Computed values

Calculations on 211 MAX phase Ta2AlC with OFR2 yield an atomic volume of 14 Å³/atom.

Measurements on HfPt (Pm-3m) find a volume of 16.85 Å³/atom (diffraction). Calculations on B33 HfPt with BEEF-vdW yield an atomic volume of 19 Å³/atom.

Measurements on ZrTe3O8 (Ia-3) find a volume of 15.06 Å³/atom (293 K, diffraction). With r2SCAN, we obtain for ZrTe3O8 in Ia-3, no. 206 an atomic volume of 15 Å³/atom.

As measured, ZnS (P63mc) has a volume of 19.81 Å³/atom (diffraction). Calculations on wurtzite zinc monosulfide in P6_3mc, no. 186 with r²SCAN+D4 yield an atomic volume of 19 Å³/atom.

When Cs2SnI6 (Fm-3m) is measured, the volume is 43.67 Å³/atom (293 K, diffraction). With optB86b-vdW, we obtain for Cs2SnI6 in Fm-3m an atomic volume of 43 Å³/atom.

As measured, YRh (Pm-3m) has a volume of 19.77 Å³/atom (diffraction). With r2SCAN, we obtain for CsCl-type YRh an atomic volume of 20 Å³/atom.

In experiments on CoGa3 (P42/mnm), the volume is 15.60 Å³/atom (diffraction). Calculations on CoGa3 in P4_2/mnm, no. 136 with PBEsol yield an atomic volume of 15 Å³/atom.

Experiment gives Te (P3121) a volume of 33.77 Å³/atom (diffraction). Calculations on trigonal tellurium with B3LYP (remark: it relaxed far from the starting structure) yield an atomic volume of 49 Å³/atom.

Experimentally, YbFe2O4 (R-3m) has a volume of 12.33 Å³/atom (diffraction). Calculations on YbFe2O4 in R-3m, no. 166 with RPBE yield an atomic volume of 13 Å³/atom.

In experiments on KCuF3 (I4/mcm), the volume is 13.48 Å³/atom (diffraction). Calculations on perovskite potassium trifluorocuprate(II) in I4/mcm, no. 140 with PBE0 yield an atomic volume of 14 Å³/atom.

With PBE, we obtain for B2 TiCo in Pm-3m an atomic volume of 13 Å³/atom.

Experimentally, Cs3Sb2Cl9 (P321) has a volume of 33.68 Å³/atom (diffraction). With RPBE, we obtain for α-Cs3Sb2Cl9 in P321 an atomic volume of 41 Å³/atom.

With MACE-MPA-0 (a learned potential that was trained on PBE), at its own relaxed structure and not DFT's, we obtain for rocksalt calcium monoselenide in Fm-3m, no. 225 an atomic volume of 27 Å³/atom.

With LAK, we obtain for B2 YCu an atomic volume of 22 Å³/atom.

As measured, Cu2CoSnS4 (I-42m) has a volume of 19.63 Å³/atom (diffraction). Calculations on copper cobalt tin sulphide in I-42m, no. 121 with PBE yield an atomic volume of 20 Å³/atom.

Experimentally, PbBrF (P4/nmm) has a volume of 22.10 Å³/atom (diffraction). With rVV10, we obtain for matlockite-type lead bromide fluoride an atomic volume of 23 Å³/atom.

With rVV10, we obtain for FeB-type TiSi in Pnma an atomic volume of 15 Å³/atom.

As measured, BaZnF4 (Cmc21) has a volume of 14.79 Å³/atom (10 K, diffraction). With r²SCAN+D4, we obtain for barium zinc fluoride in Cmc2_1, no. 36 an atomic volume of 15 Å³/atom.

When Ni2P (P-62m) is measured, the volume is 11.17 Å³/atom (diffraction). With r2SCAN, we obtain for Fe2P-type dinickel phosphide an atomic volume of 11 Å³/atom.

In experiments on Cs2AgVS4 (Fddd), the volume is 30.87 Å³/atom (diffraction). Calculations on Cs2AgVS4 in Fddd, no. 70 with B3LYP yield an atomic volume of 35 Å³/atom.

In experiments on USi3 (Pm-3m), the volume is 16.44 Å³/atom (diffraction). Calculations on uranium trisilicide in Pm-3m, no. 221 with r2SCAN yield an atomic volume of 16 Å³/atom.

Experiment gives Cu2ZnGeSe4 (I-42m) a volume of 21.73 Å³/atom (diffraction). With PBE, we obtain for CZGeSe in I-4, no. 82 an atomic volume of 23 Å³/atom.

Measurements on Li2CO3 (C2/c) find a volume of 9.88 Å³/atom (diffraction). Calculations on zabuyelite (dilithium carbonate) with BLYP yield an atomic volume of 10 Å³/atom.

In experiments on Ba2CoWO6 (Fm-3m), the volume is 13.33 Å³/atom (diffraction). With PBE+U, we obtain for double perovskite Ba2CoWO6 an atomic volume of 14 Å³/atom.